{"formula": "orthorhombic Na2AuSb", "sg": "Cmcm, #63", "xc": "r2SCAN", "volume [Å³/atom]": 25.7, "expt.": "volume 25.62 Å³/atom (diffraction)"}
{"formula": "Na2AuIn", "sg": "F-43m", "xc": "r2SCAN", "volume [Å³/atom]": 21.4}
{"formula": "orthorhombic NdReOsB2", "sg": "Fdd2, #43", "xc": "r2SCAN", "volume [Å³/atom]": 15.3}
{"formula": "tetragonal YAgS2", "sg": "I4_1md, #109", "xc": "r²SCAN+rVV10", "volume [Å³/atom]": 21.6}
{"formula": "Na2LiCoF6", "sg": "R-3", "case": "no spin", "xc": "r²SCAN+U", "volume [Å³/atom]": 10.6}
{"formula": "calcite-type InBO3", "sg": "R-3c", "xc": "r2SCAN", "volume [Å³/atom]": 10.5, "expt.": "volume 10.36 Å³/atom (296 K, diffraction)"}
{"formula": "orthorhombic Rb6SeI", "sg": "Amm2, #38", "xc": "r2SCAN", "volume [Å³/atom]": 60.0}
{"formula": "Li2PdAu", "sg": "P4/mmm", "xc": "r2SCAN", "volume [Å³/atom]": 14.1}
{"formula": "AlIrO4", "sg": "Cmmm", "xc": "r2SCAN", "volume [Å³/atom]": 9.8}
{"formula": "orthorhombic metaboric acid (HBO2)", "sg": "P2_12_12_1, #19", "xc": "r²SCAN+rVV10", "volume [Å³/atom]": 6.9, "expt.": "HBO2 (P21/c): volume 8.87 Å³/atom (diffraction)"}
{"formula": "cubic CoAlSb", "sg": "F-43m, #216", "xc": "PBEsol", "volume [Å³/atom]": 16.4}
{"formula": "B2O3", "sg": "P42/mnm", "xc": "r2SCAN", "volume [Å³/atom]": 8.4, "expt.": "B2O3 (P3121): volume 9.05 Å³/atom (diffraction)"}
{"formula": "orthorhombic zirconium disilicide (ZrSi2)", "sg": "Cmcm, #63", "xc": "r2SCAN", "volume [Å³/atom]": 16.8, "expt.": "volume 16.71 Å³/atom (diffraction)"}
{"formula": "cubic Na2MgPdH6", "sg": "Fm-3m, #225", "xc": "PBEsol", "volume [Å³/atom]": 10.4}
{"formula": "monoclinic AgSbI4", "sg": "P2/m, #10", "xc": "r²SCAN+rVV10", "volume [Å³/atom]": 36.8}
{"formula": "hexagonal sodium hydride (NaH)", "sg": "P6_3/mmc, #194", "xc": "r2SCAN", "volume [Å³/atom]": 16.3, "expt.": "NaH (Fm-3m): volume 14.53 Å³/atom (diffraction)"}